Simulation summary

## SrAg2In5 (Immm)
PET-MAD-S 1.6 (machine-learned potential) results
shear modulus (Hill average): 14.75 GPa
Young's modulus (Hill average): 40.72 GPa
Poisson's ratio (Hill average): 0.380
longitudinal speed of sound in a polycrystal: 3.247 km/s
transverse speed of sound in a polycrystal: 1.428 km/s
elastic Debye temperature: 163.8 K

## NiAu5Cu6 (Cmmm)
GGA-PBEsol results
remark: without LO-TO splitting
highest zone-center phonon frequency: 217 cm⁻¹

## ZrNbGa (I4/mmm), (100) surface, 9.6 Å film
v2-sregTM results
density of states within about 0.2 eV of the Fermi level: 1.058 states/eV per atom

## CaGa2SnO6 (R-3)
HISS results
shear modulus (Hill average): 66.38 GPa
Young's modulus (Hill average): 169.8 GPa
elastic constant C11: 323.8 GPa
elastic constant C12: 120.8 GPa
elastic constant C13: 50.95 GPa
elastic constant C33: 159.7 GPa

## Y5Sc3C2N2S4 (Cm)
PET-OMat-S (machine-learned potential) results
formation energy: -1.63 eV per atom

## CaMgGe(001) surface (Pnma), film thickness 16.6 Å
r2SCAN+rVV10 results
electron affinity: 2.36 eV

## VWMoRu (F-43m), (110) surface, 8.7 Å film
HSE results
work function: 4.85 eV

## In6N5As (Cm)
HSE results
calculated gap between filled and empty levels: 0.026 eV

## potassium tantalate (C2/c)
GGA-PBEsol results
volume: 16.0 Å³ per atom
experiment: KTaO3 (Pm-3m): volume 12.69 Å³/atom (298 K, diffraction)

## TiIrGe(001) surface (Pnma), film thickness 3.7 Å
r²SCAN results
work function: 3.62 eV

## Mn3Fe3PtCo (P4mm)
r²SCAN results
volume: 13.4 Å³ per atom

## MgYbGa4(11-20) surface (P-6m2), film thickness 4.4 Å
HSE results
calculated band gap: 0.00 eV

## MgBeSi2P4 (I-4)
r2SCAN-L results
hole mass (harmonic mean over directions): 0.425 m_e

## Ru4NiSi5 (C2/m), (100) surface, 5.9 Å film
GGA-PBEsol results
density of states within about 0.2 eV of the Fermi level: 0.653 states/eV per atom

## PH4I (P4/nmm), substitutional Sn impurity at the P site, 1 of 8 replaced
r2SCAN+D3(BJ) results
substitution energy: 3.30 eV

## Co2Ru4Ge2Si (Amm2)
r2SCAN+rVV10 results
volume: 13.1 Å³ per atom